DD-r2SCANH predicts that the point defect $\mathrm{Te_{S}}$ (site 7 of 12) in GeS$_2$ (space group Pc, #7) (1 in 24) has a computed widest gap near the Fermi level of 3.611 eV and a computed gap between filled and empty levels of 3.611 eV. In the lab, undoped GeS2 (amorphous) shows an optical gap of 3.15 eV.

HSE06 predicts that IrPd (space group Fddd, #70) has a volume of 14.2 Å³/atom.

r2SCAN+D3(BJ) gives GeAs$_2$ (space group Pbam, #55) a computed smallest direct gap of 1.013 eV. Experimentally, it has a band gap of 1.06 eV.

r2SCAN gives Hf (space group Im-3m) a volume of 22.1 Å³/atom. In experiments on Hf (P63/mmc), the volume is 22.35 Å³/atom (diffraction).

HSE06 gives the point defect $\mathrm{Cu_{Sn}}^{×}$ in Cu$_7$Sn (space group Fm$\bar{3}$m, #225) (32-atom cell) a density of states within about 0.4 eV of the Fermi level of 0.212 states/eV per atom.

r2SCAN predicts that Co$_2$Pt$_5$Ni$_5$ (space group C2/m, #12) has a density of states within about 0.4 eV of the Fermi level of 0.956 states/eV per atom, a spin polarisation near the Fermi level of -62.88 % and a largest spin moment on one atom of 2.155 μB.

PBEsol predicts that the (100) facet of Co$_3$Ni (space group Pmmn, #59) (11.9 Å film) has a surface energy of 2.55 J/m2.

HSE06 predicts that Hf$_3$NbCN$_2$ (space group Imm2, #44) has a computed band gap of 0.00 eV.